First-principles data

As measured, TiO2 (I41/amd) has a volume of 11.36 Å³/atom (diffraction). SCAN predicts that anatase TiO₂ has a volume of 11.4 Å³/atom.

r2SCAN predicts that BaSrZr2O6 (Pmm2) (+1.5% biaxial strain in the (001) plane) (remark: doubtful) has a hole mass (harmonic mean over directions) of 1.317 m_e.

PBEsol gives a sheet of TiBr₂ (uniaxial Δa/a_0 = +2.4% at fixed transverse dimensions, with a the shortest lattice vector) an energy relative to the unstrained cell of 4.133 meV/atom and a uniaxial stress, positive in tension of 1.673 N/m.

MACE-MPA-0 (machine-learned potential) gives L12 PtAu₃ (under uniaxial strain of +0.5% in the [111] direction) an energy relative to the unstrained cell of 0.166 meV/atom and a uniaxial stress, positive in tension of 0.600 GPa.

PBE gives KLaSi₄ (Pmmm) (+1% equibiaxial strain in (100)) a density of states within about 0.2 eV of the Fermi level of 0.443 states/eV per atom and a mean in-plane stress, positive in tension of 0.792 GPa.

MACE-MPA-0 (machine-learned potential) predicts that ZnMn₅Ir₂ (Amm2) has a shear modulus (Hill average) of 69.65 GPa, a Young's modulus (Hill average) of 167.7 GPa, a Poisson's ratio (Hill average) of 0.204, a longitudinal speed of sound in a polycrystal of 4.006 km/s, a transverse speed of sound in a polycrystal of 2.444 km/s and an elastic Debye temperature of 342.6 K.

PBE+D3(BJ) gives Nb4SSe7 (P3m1) (-2% biaxial strain in the (0001) plane) a strain normal to the (0001) plane of 0.787 %.

PBE gives Mo₃C₂ (Pnma) a volume of 11.3 Å³/atom.

PBEsol gives A15 Mo3Al (Pm-3n) (+1.2% biaxial strain in the (001) plane) a density of states within about 0.2 eV of the Fermi level of 0.445 states/eV per atom, an energy relative to the unstrained cell of 6.454 meV/atom and a mean in-plane stress, positive in tension of 5.835 GPa.

PBEsol gives ordered PbTe₀.₇₅Se₀.₂₅ (Pm3̄m) (ε = +2% along [110], all other strain components zero) an energy relative to the unstrained cell of 2.959 meV/atom and a uniaxial stress, positive in tension of 1.551 GPa.

LDA gives HfFeSe (F4̄3m) (under uniaxial strain of +2.4% in the [111] direction) a density of states at the Fermi level of 0.115 states/eV per atom.

MACE-MPA-0 (machine-learned potential) gives HgBi₂O₆ (P4₂/mnm) a formation energy of -0.82 eV/atom.

r2SCAN gives TiTaSiGe (Pmmm) (+2% equibiaxial strain in (001)) a density of states within about 0.2 eV of the Fermi level of 0.439 states/eV per atom, an energy relative to the unstrained cell of 7.525 meV/atom and a mean in-plane stress, positive in tension of 3.794 GPa.

HSE06@PBE gives NaLi₂F₃ (I4/mmm) (under uniaxial strain of -2% in the [001] direction) a calculated smallest direct gap of 9.531 eV.

PET-MAD-S 1.6 (machine-learned potential) predicts that InAlTe2 (R-3m) (-2.4% uniaxial strain along [11-20]) has a volume of 28.4 Å³/atom.

PET-OMAD-S (machine-learned potential) gives MoSiC₂ (P3m1) a formation energy of 0.21 eV/atom.

HSEsol gives InCu7O4 (P2/m) a calculated smallest direct gap of 1.638 eV.

PBE predicts that HfWSe₅ (I4mm) has a lattice constant a of 6.844 Å, a lattice constant c of 12.16 Å, a density of 4.416 g/cm³, a mean distance to the nearest neighbour of 2.421 Å, a shortest distance from W to its first shell of neighbours of 2.351 Å and a longest distance from W to its first shell of neighbours of 2.438 Å.

r2SCAN gives jadeite (NaAlSi₂O₆) (C2/c) (-0.75% equibiaxial strain in (001)) a calculated band gap of 6.46 eV.

PET-OMat-S (machine-learned potential) predicts that Zr₂NP (R3̄m) has a shear modulus (Hill average) of 103.7 GPa, a Young's modulus (Hill average) of 260.2 GPa, an elastic constant C11 of 296.8 GPa, an elastic constant C12 of 109.6 GPa, an elastic constant C13 of 117.5 GPa and an elastic constant C33 of 308.6 GPa.

Experiment gives unstrained LaFe4P12 (Im-3) a volume of 14.13 Å³/atom (diffraction). PBEsol gives filled skutterudite LaFe₄P₁₂ (-0.5% equibiaxial strain in (001)) a volume of 13.5 Å³/atom.

r2SCAN gives KLaHf₂O₆ (P4/mmm) a calculated band gap of 4.03 eV.

Measurements on HfO2 (fluorite, Fm-3m) at ambient pressure find a = 5.115 Å and a density of 10.3 g/cm³ (high-temperature phase). PBE gives cubic HfO₂ (external pressure of 3 GPa) a lattice constant a of 5.063 Å, a density of 10.77 g/cm³, a mean distance to the nearest neighbour of 2.192 Å and a mean distance from the Hf site to its 8 nearest neighbours of 2.192 Å.

PBE+D3 gives a sheet of GePH₆F an electron effective mass of 0.60 m_e.